Simulation summary

zircon-type LuPO4 (I41/amd) by r²SCAN => D_calc 6.49 g/cm³, energy above the lowest-energy combination of other phases -180 meV per atom, cohesive energy (E_coh) 6.41 eV per atom; vs observed: density 6.53 g/cm³
CaTl3 (Pm-3m) by r2SCAN+rVV10 => cell volume per atom 27.3 Å³/atom; vs observed: volume 27.54 Å³/atom (diffraction)